Calculated properties

Crystal; Space group; Case; lab value; Functional; Remark; Result
SnSSe; -; two-dimensional structure; -; MS2; -; ionisation energy 6.37 eV
Hf6Co16Ge7; Fm-3m, cubic; -; a = 11.566 Å (Mg6Cu16Si7 type); PBE; -; unit-cell parameter a 11.51 Å
ordered InTe0.25Se0.5S0.25; P3m1, trigonal; -; -; PBE+D3(BJ); doubtful; lattice constant c 16.74 Å
Pt8GeSi7; Pm; -; -; PBEsol; -; N(E) within ~0.4 eV of EF 0.254 states/eV per atom
ordered Ge0.375Si0.625; P3m1, trigonal; biaxially strained by -1.5% in the (0001) plane; -; PBEsol; -; volume per atom 20.6 Å3/atom
ZrTiO4; I-4m2; -; ZrTiO4 (alloy, Pbcn): Young's modulus 161 GPa (impulse excitation on ceramics of several porosities); rigid-ion Morse (force field); -; "G_Hill 76.72 GPa; Young's modulus (Voigt–Reuss–Hill average) 203.3 GPa; elastic stiffness c11 426.6 GPa; elastic stiffness c12 102.7 GPa; elastic stiffness c13 122.6 GPa; elastic stiffness c33 245.3 GPa"
MnFePt6; P4/mmm, tetragonal; biaxially strained by +0.5% in the (100) plane; -; PBEsol; doubtful; "total DOS at the Fermi energy 0.765 states/eV per atom; spin polarization around the Fermi energy -0.57 %"
In2AlSb3; I-4m2, tetragonal; -; -; PBEsol; -; "G_Hill 23.17 GPa; Young's modulus (Voigt–Reuss–Hill average) 59.56 GPa; elastic stiffness c11 82.26 GPa; elastic stiffness c12 21.36 GPa; elastic stiffness c13 35.77 GPa"